First-principles data

- Ag₃In₄ (space group I4/mmm), +1.5% biaxial strain in the (001) plane: DFT-LDA ε_zz (z normal to the (001) plane) -1.704 %
- Zn4Se3Te (space group Cm): Stillinger-Weber (force field) compression modulus 74 GPa
- InCuSn (space group I4/mmm): PBEsol+D3(BJ) near-Fermi-level density of states (DOS, window half-width ≈ 0.2 eV) 0.322 states/eV per atom
- ZrSi2Ge3 (space group P3m1): HSE computed E_gap 0.6 eV
- RuB2 (space group Pmmn), -2.4% uniaxial strain along [100]: GGA-PBEsol near-Fermi-level density of states (DOS, window half-width ≈ 0.2 eV) 0.195 states/eV per atom, E_strained − E_unstrained 6.589 meV/atom, longitudinal stress in uniaxial tension (+) or compression (−) -10.50 GPa
- WMoO6 (space group Pm), +3% biaxial strain in the (001) plane: revPBE (remark: doubtful) directional harmonic mean hole mass ⟨1/m_h*⟩⁻¹ 1.946 mₑ
- ordered W₀.₃₇₅Mo₀.₆₂₅N (space group P3m1), +2.4% uniaxial strain along [0001]: GGA-PBEsol near-Fermi-level density of states (DOS, window half-width ≈ 0.4 eV) 0.394 states/eV per atom, E_strained − E_unstrained 11.65 meV/atom, longitudinal stress in uniaxial tension (+) or compression (−) 15.93 GPa
- BiNbO₄ (space group P4̄m2): MACE-MPA-0+D3(BJ) (machine-learned potential) min. optical phonon freq. at Γ (imag. as negative) -125.8 cm⁻¹
- Fe₂HgP₂O₈ (space group Fddd): PBE+U magnetic moment 0.0 μB/atom
- InOBr (space group Pmmn), +1.5% uniaxial strain along [010]: PBE+D3(BJ) E_strained − E_unstrained 1.205 meV/atom, longitudinal stress in uniaxial tension (+) or compression (−) 1.226 GPa
- ordered In₀.₂Ga₀.₈Sb (space group R3m), +1% biaxial strain in the (0001) plane: PET-OMat-S (machine-learned potential) volume per atom 32 A^3/atom
- Sr₂HfPbO₆ (space group P4/mmm): MACE-MPA-0 (machine-learned potential) (remark: without LO-TO splitting) top zone-centre optical mode 714 cm⁻¹
- InBP₂ (space group R3m), +2% biaxial strain in the (0001) plane, other dimensions held: PBE+D3 E_strained − E_unstrained 6.965 meV/atom, mean in-plane stress σ_∥ (positive = tensile) 3.113 GPa
- ThPt₂ (space group Fd3̄m), on the lattice of ThIr2: r²SCAN Poisson's ratio ν_H in the Hill approximation 0.330, longitudinal sound velocity v_l (polycrystalline) 4.376 km/s, shear sound speed (polycrystalline) 2.205 km/s, Debye temperature from elastic constants 276.6 K
- AlVO₃ (space group Pm3̄m): PET-OMat-S (machine-learned potential) longitudinal sound velocity v_l (polycrystalline) 8.507 km/s, shear sound speed (polycrystalline) 4.577 km/s, Debye temperature from elastic constants 714.5 K
- Ir2Pt2AlAs (space group P4mm): PET-MAD-S 1.6 (machine-learned potential) volume per atom 16 A^3/atom
- H (space group I4/mmm), +2.4% uniaxial strain along [001]: GW (G0W0@LDA) computed E_gap 14.3 eV; vs lab value: unstrained H2 (solid, P63/mmc): optical gap 11.1 eV (solid hydrogen, absorption edge, approximate)
- zincblende GaAs: GGA-PBE volume per atom 24 A^3/atom; vs lab value: volume 22.59 Å³/atom (diffraction)
- Pb₂SbBr (space group P3m1), -0.75% biaxial strain in the (0001) plane: r²SCAN ε_zz (z normal to the (0001) plane) 1.002 %
- AlFe₃O₆ (space group R3): GGA-PBEsol (remark: doubtful) average electron effective mass 3.52 mₑ
- Al₄N₃P (space group Amm2): GGA-PBEsol near-Fermi-level density of states (DOS, window half-width ≈ 0.2 eV) 0.074 states/eV per atom
- Pb4Nb2O9 (space group P-3m1), at 8 GPa: PBE0@PBE computed minimum direct energy gap 3.842 eV
- ordered NbS₀.₂₅Se₁.₇₅ (space group P3m1): r²SCAN (remark: doubtful) near-Fermi-level density of states (DOS, window half-width ≈ 0.4 eV) 0.678 states/eV per atom
- Al₂Ge₄O₁₁ (space group P1̄), -1% uniaxial strain along [010]: r2SCAN+D3(BJ) length of lattice vector a 5.285 angstrom, unit-cell edge length b 5.246 angstrom, c 9.466 angstrom, ρ 3.795 g/cc, mean NN distance 1.736 angstrom, shortest O–neighbor distance in the first coordination shell 1.684 angstrom